Formula, Space group, Case, Method, Remark, Result, experimental value
Lu3ScB8, P6/mmm, biaxially strained by +2% in the (11-20) plane, rev-vdW-DF2, -, V/N 11 A^3/atom, -
Pb3Si3Ge2, Pmm2, -, PET-MAD-S 1.6 (machine-learned potential), -, V/N 28 A^3/atom, -
Sc4YN5, I4/m, -, r2SCAN, -, calculated density 4.634 g/cm3; mean nearest-neighbor separation 2.230 Å; lattice constant a 7.258 Å; c-axis lattice parameter 4.609 Å; average distance from the Y site to its 6 nearest neighbors 2.344 Å, -
SrCaGe, F-43m, -, LDA, -, E_form -0.6 eV per atom, -
W2MoSiC4, P3m1, -, r²SCAN+rVV10, -, V/N 12 A^3/atom, -
KInS, P21/m, -, HISS+SOC, -, calculated bandgap 1.6 eV, -
strontium nitride fluoride (Sr2NF), Fd-3m, -, LDA, -, E_form -2.4 eV per atom, -
FrYO2, P63/mmc, -, PBEsol, -, static k value 20, -
MoMnFeAl, P4mm, -, PBEsol+DMFT, -, max. long-lived d moment (PM state) 0.278 μ_B; instantaneous d-shell moment (maximum over sites) 1.899 μ_B; quasiparticle mass enhancement 1.357, -
yttrium oxybromide (YOBr), P4/nmm, at the lattice parameters of LaOBr, LDA, -, calculated bandgap 3.5 eV, -
PBiO5, C2/c, -, PBEsol, doubtful, mean electronic dielectric constant ε∞ 4.718; directionally averaged long-wavelength refractive index 2.172, -
Cs2H2FCl3, Fmm2, -, G0W0+BSE, -, Eb^exc of the direct-exciton ground state 1.062 eV; energy of the lowest optically active exciton 6.730 eV; BSE refractive index at 589 nm 1.571, -
GaAlN2, P3m1, biaxially strained by -2.4% in the (10-10) plane, PBEsol, -, calculated bandgap 3.0 eV, -
AgAlO2, P63/mmc, +0.75% uniaxial strain along [1-100], PET-OMAD-S+D3(BJ) (machine-learned potential), -, V/N 11 A^3/atom, unstrained AgAlO2 (P63/mmc): volume = 11.09 Å³/atom (diffraction)
Ni5AuSn6, R-3, 4 GPa, PET-OMat-S (machine-learned potential), -, softest optical mode frequency at q = 0 (negative if unstable) 68.21 cm-1, -
RuPt, P4/mmm, -, PBEsol, -, calculated density 17.41 g/cm3; mean nearest-neighbor separation 2.700 Å; mean bond length at the Pt site for 12-fold coordination 2.713 Å; mean bond length at the Ru site for 12-fold coordination 2.713 Å, -